ZrMoN2 in P3m1, No. 156, +1.12% shear strain between [0001] and [1-100]
functional: PBEsol
electronic DOS in a window of about ±0.4 eV centered on the Fermi energy: 0.405 states/eV per atom
energy difference ΔE with respect to the unstrained lattice: 0.972 meV atom⁻¹
shear stress σ_s: 2.515 GPa

Pb5Se3Te2 in C2/m, No. 12, -2.4% biaxial strain in the (0001) plane, other dimensions held
functional: r2SCAN
energy difference ΔE with respect to the unstrained lattice: 12.92 meV atom⁻¹
mean in-plane stress σ_∥ (positive = tensile): -2.843 GPa

BaSrMn2O6 in P-6m2, No. 187, spins ferromagnetic
functional: MS2
calculated band gap: 1.01 eV

CdSnSi2O6 in C2/c, No. 15
functional: PBEsol
volume per atom: 12.8 A^3/atom

GaAlP2 in Ima2, No. 46
functional: PBEsol
E − E(P-4m2 ordering): -0.397 meV atom⁻¹

GaAl2N3 in Cmc21, No. 36, -1.6% biaxial strain in the (001) plane
functional: WC
calculated band gap: 3.46 eV
measured: GaAl2N3 (alloy, P63mc): band gap 4.87 eV (film, optical transmittance and reflectance)

cubic LaAlO3
functional: PBEsol
volume per atom: 10.7 A^3/atom
measured: volume 11.08 Å³/atom (diffraction)

β-Si3N4, started as P63/m
functional: PBEsol
remark: without LO-TO splitting
top zone-centre optical mode: 1040 1/cm
measured: highest zone-centre phonon 1045 cm⁻¹ (beta, ceramic, 300 K, micro-Raman)

WTaS4 in P-6m2, No. 187
functional: vdW-DF-cx
remark: doubtful: it includes the strain energy of another functional's geometry
E_f: -1.14 eV per atom

HfZr3O8 in C222, No. 21
functional: SevenNet-l3i5 (machine-learned potential)
remark: without LO-TO splitting
top zone-centre optical mode: 774 1/cm

GeC3 in P-4m2, No. 115
functional: PBE
E_f: 0.83 eV per atom

LiFeP2O7 in P21, No. 4, +3% biaxial strain in the (001) plane
functional: PBEsol
maximum first-shell bond length around oxygen: 1.616 Å
strain component in the direction normal to (001): -1.808 %

PtPdNi2Ge4 in Pm, No. 6, -1.2% biaxial strain in the (001) plane
functional: PBEsol
electronic DOS in a window of about ±0.2 eV centered on the Fermi energy: 0.283 states/eV per atom
energy difference ΔE with respect to the unstrained lattice: 3.323 meV atom⁻¹
mean in-plane stress σ_∥ (positive = tensile): -2.864 GPa

Sc2ZrSiO7 in Cm
functional: SevenNet-l3i5 (machine-learned potential)
E_f: -3.23 eV per atom

YAlO3 in R32, No. 155, +1% biaxial strain in the (0001) plane
functional: HSE06@PBE
calculated lowest direct band-gap energy E_dir: 5.830 eV

CdZn4S5 in I-4m2, No. 119
functional: LDA
mass per unit volume: 4.515 g/cm^3
avg. NN distance r_NN: 2.320 Å
cell length a: 3.802 Å
lattice parameter c: 27.18 Å
⟨d⟩ from the S site to its 4 NNs: 2.339 Å

cubic Laves phase ScCo2
functional: PBE
mass per unit volume: 6.588 g/cm^3
avg. NN distance r_NN: 2.579 Å
cell length a: 6.899 Å
⟨d⟩ from the Co site to its 6 NNs: 2.439 Å
measured: a = 6.921 Å (C15 Cu2Mg type)

SiC in P3m1
functional: PBE+D3(BJ)
conduction-band effective mass: 0.35 mₑ
measured: SiC (α, wurtzite, P63mc): electron mass 0.6 m_e

CdZn6Se3Te4 in R3m, +1% biaxial strain in the (0001) plane
functional: Stillinger-Weber (force field)
volume per atom: 26.8 A^3/atom

NaLi7O4 in Cm, No. 8, +0.5% biaxial strain in the (010) plane
functional: PBE
conduction-band effective mass: 0.66 mₑ

TiTaN2O in Fmmm, No. 69
functional: SCAN
electronic DOS in a window of about ±0.2 eV centered on the Fermi energy: 0.231 states/eV per atom
spin polarization ratio near the Fermi energy: 97.43 %
maximum local spin moment: 0.910 μ_B

Sr2BiTaO6 in I4/m
functional: MACE-MPA-0 (machine-learned potential)
lowest ω_opt(Γ) (< 0 if imaginary): -114.5 1/cm

Cd4N6ICl in C2, No. 5
functional: PBE
volume per atom: 15.5 A^3/atom

YCd4SbO4 in P4/mmm
functional: PBE
bulk modulus: 75 GPa